zinc-blende CdS (space group F-43m)
functional: DFT (PBE)
remark: doubtful
static dielectric constant: 10.4
lab value: CdS (P63mc): static permittivity 9.53 (single crystal, SAW substrate)

Be4SeTe3 (space group P-4m2)
functional: DFT (PBEsol)
static dielectric constant: 8.5

SnGe2Si3N8 (space group C2/m), ε_[100] = +2.4%, uniaxial
functional: DFT (PBEsol)
remark: doubtful
static dielectric constant: 16.5

calcium titanate (space group P4mm)
functional: DFT (PBE)
static dielectric constant: 21.3
lab value: CaTiO3 (Pnma): static permittivity 167.7 (298 K, at 1 kHz)

titanium dioxide (space group P3_221), lattice fixed to that of GeO2
functional: DFT (PBEsol)
static dielectric constant: 9.6
lab value: unstrained TiO2 (rutile, P42/mnm): static permittivity 100 (static)

defect chalcopyrite HgGa2Se4 (space group I-4), +1.5% uniaxial strain along [001]
functional: DFT (PBEsol)
remark: doubtful
static dielectric constant: 13.4

CsKHCl (space group P4mm), +2.4% uniaxial strain along [001], other dimensions held
functional: DFT (PBEsol)
static dielectric constant: 6.5

SnGeSi2O8 (space group Immm), under +4.5% shear between [001] and [100]
functional: DFT (PBEsol)
static dielectric constant: 14.7

tetragonal lead titanate (space group P4mm)
functional: DFT (PBEsol)
remark: doubtful
static dielectric constant: 77.7
lab value: static permittivity 200 (perovskite, approximate value)

Sn3GeO8 (space group P2)
functional: DFT (PBEsol)
remark: doubtful
static dielectric constant: 13.9

ZnMg2O3 (space group P-3m1)
functional: DFT (PBE)
static dielectric constant: 15.4

NaCl-type lithium iodide
functional: DFT (PBE)
static dielectric constant: 21.2
lab value: static permittivity 16.85

wurtzite aluminum phosphide, ε_[1-100] = +2%, uniaxial
functional: r2SCAN meta-GGA
static dielectric constant: 9.7
lab value: unstrained AlP (F-43m): static permittivity 9.8 (compilation)

HZO (space group P-4m2), +1.6% biaxial strain in (110), no Poisson relaxation
functional: DFT (PBEsol)
static dielectric constant: 137.4
lab value: Hf0.5Zr0.5O2 (orthorhombic Pca2_1 (ferroelectric), Pca21): static permittivity 32 (film, 10 nm, 300 K, capacitance-electric field measurement)

cubic BAs (space group F-43m)
functional: DFT (PBE)
static dielectric constant: 9.9

Sn3ZnO4 (space group I4mm), ε_[001] = -1%, uniaxial
functional: PBE+D3(BJ)
static dielectric constant: 16.8

MgCdSSe (space group P3m1), (0001)-plane biaxial strain: +0.75%
functional: DFT (PBE)
static dielectric constant: 8.7

Al3P2Sb (space group P3m1), lattice fixed to that of Ga3P2Sb
functional: DFT (PBE)
remark: doubtful
static dielectric constant: 11.8

Al2ScGaO6 (space group Imm2)
functional: DFT (PBEsol)
static dielectric constant: 57.7

Al4SbPAs2 (space group Pm)
functional: DFT (PBEsol)
remark: doubtful
static dielectric constant: 12.0

germanium dioxide (space group I4_1/amd)
functional: DFT (PBEsol)
static dielectric constant: 11.7
lab value: GeO2 (P42/mnm): static permittivity 14.5 (single crystal, in the basal plane, infrared reflectance)

ZnMgO2 (space group P3m1), at a pressure of 8 GPa
functional: DFT (PBEsol)
static dielectric constant: 7.0

rhombohedral aluminum fluoride
functional: DFT (PBEsol)
static dielectric constant: 4.8
lab value: static permittivity 6

wurtzite aluminum arsenide (space group P6_3mc)
functional: DFT-LDA
static dielectric constant: 11.5
lab value: AlAs (zincblende, F-43m): static permittivity 10.1 (298 K)